Computed values

compound; space group; case; theory; remark; result; measured
Nb2 Se3 Te1; P3m1, no. 156; -1% (0001) biaxial strain; PBE+D3(BJ); -; "unit cell dimension a 3.437 angstrom; c lattice constant 12.52 angstrom; D_calc 7.133 g/cm3; average distance from each atom to its closest neighbor 2.619 angstrom; min. Nb–1NN distance 2.575 angstrom; maximum first-shell bond length around niobium 2.783 angstrom"; -
magnesium silicon nitride; P3m1, no. 156; +1.5% (0001) biaxial strain; RPBE; doubtful; ε(0) 10.4; unstrained MgSiN2 (Pna21): static permittivity = 10 (powder)
Si5C4Ge; I-4; -; PET-OMAD-S+D3(BJ) (machine-learned potential); -; lowest ω_opt(Γ) (< 0 if imaginary) 208.1 1/cm; -
Ca1 H8 Mg3; Immm, no. 71; -; PBE+D3(BJ); -; directional harmonic mean hole mass ⟨1/m_h*⟩⁻¹ 0.816 m0; -
As2 Ga2 In2 P1 Sb1; C2, no. 5; pressure: 4 GPa; DFT-PBE; -; "unit cell dimension a 13.02 angstrom; length of lattice vector b 5.910 angstrom; c lattice constant 5.912 angstrom; D_calc 5.473 g/cm3; average distance from each atom to its closest neighbor 2.456 angstrom; min. Sb–1NN distance 2.607 angstrom"; -
ZnGeN2; P3m1; +0.8% uniaxial strain along [11-20]; DFT-PBE; -; "strain energy per atom 0.315 meV per atom; uniaxial stress σ (positive in tension) 1.522 GPa"; -
four-layer hexagonal barium ruthenate; -; -; DFT-PBE; -; volume per atom 14.1 Å^3/atom; BaRuO3 (R-3m): volume = 13.78 Å³/atom (diffraction)
Bi2 S1 Te2; -; nanosheet, uniaxial strain ε_xx = +1.2%, x ∥ shortest lattice vector; DFT-HSE06; -; theoretical minimum vertical band gap 1.699 eV; -
Cd1 Pb1 S1 Se1; Amm2, no. 38; -; MACE-MPA-0 (machine-learned potential); doubtful: it includes the strain energy of another functional's geometry; formation energy -0.35 eV per atom; -
Mg1 O4 Zn3; I-42m, no. 121; +3% (001) biaxial strain; SevenNet-l3i5 (machine-learned potential); -; volume per atom 12.5 Å^3/atom; -
Hf1 S8 Sn2 Zr1; P3m1, no. 156; -0.8% (0001) biaxial strain; PET-OMAD-S+D3(BJ) (machine-learned potential); -; "strain energy per atom 1.470 meV per atom; mean biaxial stress (tension positive) -1.415 GPa"; -
Ag2 Al1 Cu2; R3m, no. 160; +1.2% uniaxial deformation along [0001]; PET-MAD-S 1.6 (machine-learned potential); -; volume per atom 14.8 Å^3/atom; -